Computed values

According to GFN1-xTB (tight binding), As on the Ge site (site 2 of 3) in Si5C2Ge3 in Cm, #8 (1 of 9 replaced) has a density of states within about 0.4 eV of the Fermi level of 0.121 states/eV per atom.

At the LAK level, Mg2PbS3O12 in P63/m, #176 shows a calculated band gap of 4.81 eV.

According to MACE-MPA-0 (machine-learned potential), FeNiZnSn in P4mm (remark: doubtful: it relaxed to a cell whose proportions differ from the given one's by over 8%) has a bulk modulus of 104 GPa.

According to PBE+D3(BJ), a freestanding sheet of PAsO4 in Pnma, #62 (3 layers thick) has a mean distance to the nearest neighbour of 1.594 Å, a height between the outermost atoms of 13.45 Å and a mean spacing of the layers of 4.170 Å.

According to r2SCAN, Nb on the Ti site in Ti-Ta-Ru compound TiTaRu2 in P4/mmm, #123 (1 of 8 replaced) has a substitution energy of 1.45 eV.

According to PBE, a freestanding sheet of WVS4 (tungsten vanadium sulfide) has a work function of 5.84 eV.

At the GFN1-xTB (tight binding) level, B2PN in Cm shows an electron effective mass of 0.64 electron masses.

At the WC level, MgZnSSe in P3m1 shows a calculated smallest direct gap of 1.760 eV.

At the HSE06@PBE level, a (1 1 0)-oriented surface of AlTaO4 (aluminum tantalum oxide) in I41md, #109 (t_film = 6.9 Å) shows a calculated smallest direct gap of 5.355 eV.

According to MACE-MPA-0 (machine-learned potential), a (11-20)-oriented surface of Al2Ga2N3P in P3m1, #156 (t_film = 8.3 Å) has a surface energy of 0.98 J/m².

According to PBE, a (1 1 0)-oriented surface of Zr-V-Mn-Os compound ZrVMnOs in F-43m, #216 (t_film = 4.4 Å) (remark: doubtful) has a mean distance to the nearest neighbour of 2.425 Å, a distance between the film's outermost nuclei of 2.749 Å and a shortest distance between two atoms of 2.335 Å.

According to PBE+D4, La on the Ca site in C15 Al2Ca in Fd-3m, #227 (with 6.25% lanthanum) has a density of states within about 0.4 eV of the Fermi level of 0.527 states/eV per atom.

According to LDA, AgAu3 in Pm-3m has a density of states within about 0.4 eV of the Fermi level of 0.265 states/eV per atom, a shear modulus (Hill average) of 32.43 GPa, a Young's modulus (Hill average) of 91.76 GPa and an energy of mixing from Ag and Au in the Fm-3m structure of -48.26 meV/atom.

At the vdW-DF level, VSe2 (vanadium selenide) in P-3m1, #164 shows a density of states within about 0.2 eV of the Fermi level of 0.984 states/eV per atom and a mean Fermi velocity of 2.226 10⁵ m/s.

According to PW91, InB3P2Sb2 in R3m, #160 has a calculated gap between filled and empty levels of 0.042 eV.

At the PET-MAD-S 1.6 (machine-learned potential) level, WNbGe2Si2 in C2/m, #12 (remark: without LO-TO splitting) shows a highest zone-center phonon of 349 cm⁻¹.

According to PBE, P substituting for O in Na4OBr2 in I4/mmm (1 in 5) has a net spin moment of the cell of 1 μB and a largest spin moment on one atom of 0.695 μB.

According to LDA, a (1 0 0)-oriented surface of B27 TiSi (t_film = 13.1 Å) has a work function of 3.15 eV.

According to PBE+D3(BJ), a sheet of HfZrTiSe6 in Cm (1 layer) has a mean distance to the nearest neighbour of 2.614 Å, a height between the outermost atoms of 3.242 Å, a lattice constant a of 3.665 Å and a lattice constant b of 19.04 Å.

When undoped ZrLi2TeO6 (R3) is measured, the optical gap is 4.06 eV (at an unstated temperature). At the PBEsol level, vanadium on the Te site in ZrLi2TeO6 in R3, #146 (1 of 4 replaced) shows a calculated widest gap near the Fermi level of 2.675 eV and a calculated gap between filled and empty levels of 0.000 eV.

According to LDA, Cl on the Se site in PbMgSSe in R3m, #160 (with 25% chlorine) has a calculated widest gap near the Fermi level of 0.215 eV and a calculated gap between filled and empty levels of 0.000 eV.

Experiment gives SnO (P4/nmm) an ionisation energy of 4.65 eV (film, p-type, measured in air, photoelectron spectroscopy in air). According to SCAN, a freestanding sheet of SnO (tin oxide) in Pmn21, #31 (3 layers thick) has an ionization energy of 5.29 eV.

At the LDA level, a freestanding sheet of BAs in P63/mmc, #194 (3 layers thick) shows an ionization energy of 5.08 eV.

At the PBEsol level, the In-Al compound InAl3 in Pmmm, #47 shows a density of states within about 0.2 eV of the Fermi level of 0.419 states/eV per atom.

According to RPBE, BPC2 in P2221, #17 (remark: doubtful: it includes the strain energy of another functional's geometry) has a formation energy of 0.21 eV per atom.

Experimentally, GaS (2H hexagonal, P63/mmc) has a band gap of 2.7 eV (few layers, 5 layers, spectroscopic imaging ellipsometry). According to PBE0@PBE, a freestanding sheet of hexagonal GaS (1-layer slab) has a calculated band gap of 4.02 eV.

According to PBEsol, the (100) surface of NbReGe4 in C2/m (16.5 Å film) has a mean distance to the nearest neighbour of 2.645 Å, a distance between the film's outermost nuclei of 15.46 Å and a shortest distance between two atoms of 2.576 Å.

At the SevenNet-l3i5+D3(BJ) (machine-learned potential) level, Al on the Pt site (next to 6 Se) in PtSSe in P3m1, #156 (1 of 8 replaced) shows a substitution energy of -1.17 eV.

According to HSE06, a (010) surface slab of SrCl2 (strontium chloride) (with a thickness of about 13 Å) has an electron affinity of 2.08 eV.

According to PBEsol, a neutral O vacancy (next to 3 Cd and 1 Zn) in CdZnO2 (cadmium zinc oxide) in R3m, #160 (vs. pure elements, 28 atoms/cell) has a formation energy of 1.97 eV.

According to SevenNet-l3i5 (machine-learned potential), the Gd-Y compound GdY5 in Amm2, #38 has a formation energy of 0.00 eV per atom.

According to optB88-vdW, Bi on the Zr site (3-fold site) in ZrWN2 (zirconium tungsten nitride) in P-6, #174 (with 16.7% bismuth) has a density of states within about 0.4 eV of the Fermi level of 0.202 states/eV per atom.